CsPbAsO4 (space group P21/m) was studied in r²SCAN, where its volume per atom equals 21.2 A^3/atom.
PbLa2Cl8 (space group C2/m) was studied in r²SCAN+rVV10, where its volume per atom equals 25.2 A^3/atom.
Within r²SCAN+rVV10, Tl2CuI3 (space group Pnnm) is found to have a volume per atom of 33.5 A^3/atom. Experiment gives Tl2CuI3 (Pnnm) a volume of 34.17 Å³/atom (diffraction).
the Sc-Al compound Sc$_7$Al$_3$ (space group Immm) was studied in r²SCAN, where its volume per atom equals 21.6 A^3/atom.
Within r²SCAN+rVV10, Ba4AsBr3 (space group Cmmm, No. 65) is found to have a volume per atom of 36.1 A^3/atom.
Within r²SCAN, YCo$_3$GeB (space group P6/mmm) is found to have a volume per atom of 12.4 A^3/atom.
CaBi3O7 (space group Pnma) was studied in r²SCAN, where its volume per atom equals 15.5 A^3/atom.
Ba2SrCa (space group Cmmm) was studied in r²SCAN, where its volume per atom equals 57.3 A^3/atom.
Within r²SCAN, ordered Zr$_{0.5}$Ti$_{1.5}$Ni (space group C2/m) is found to have a volume per atom of 15.6 A^3/atom.
Within r²SCAN, orthorhombic Ba(H$_2$PO$_4$)$_2$ is found to have a volume per atom of 11.5 A^3/atom.
Within r²SCAN+rVV10, silver copper iodide (AgCuI$_2$) (space group Pmn2$_1$) is found to have a volume per atom of 30.3 A^3/atom.
HfCu2Zn10 (space group Fmmm) was studied in r²SCAN, where its volume per atom equals 14.0 A^3/atom.
Within r²SCAN+rVV10, Ce6US12 (space group R-3, No. 148) is found to have a volume per atom of 26.2 A^3/atom.
the Ag-Au-Bi compound AgAu$_6$Bi (space group P4/mmm) was studied in r²SCAN, where its volume per atom equals 19.0 A^3/atom.
Within r²SCAN+rVV10, calcium nitride (Ca$_3$N) (space group P6$_3$/mcm) is found to have a volume per atom of 29.1 A^3/atom.
the Ba-Ag-Ga compound BaAgGa (space group C2/m) was studied in r²SCAN, where its volume per atom equals 27.8 A^3/atom.
the Zn-Ga compound Zn$_7$Ga$_3$ (space group P$\bar{1}$) was studied in r²SCAN, where its volume per atom equals 15.8 A^3/atom.
TlGeSbSe$_3$ (space group P2$_1$/m) was studied in r²SCAN+rVV10, where its volume per atom equals 27.4 A^3/atom.
the Mn-Pd-Ag compound MnPd$_4$Ag (space group Pmmm) was studied in r²SCAN, where its volume per atom equals 15.3 A^3/atom.
promethium magnesium titanium oxide (Pm$_2$MgTiO$_6$) (space group P2$_1$/c) was studied in r²SCAN, where its volume per atom equals 11.8 A^3/atom.
Within r²SCAN, Ho5Ir3 (space group P4/ncc) is found to have a volume per atom of 22.9 A^3/atom.
VTeSe4 (space group C2/m) was studied in r²SCAN+rVV10, where its volume per atom equals 24.3 A^3/atom.
strontium nickel tin arsenide (Sr$_2$Ni$_4$SnAs$_3$) (space group P$\bar{4}$m2) was studied in r²SCAN, where its volume per atom equals 17.9 A^3/atom.
Within r²SCAN, vanadium cobalt boride (V$_3$Co$_4$B$_7$) (space group Cmcm) is found to have a volume per atom of 8.4 A^3/atom.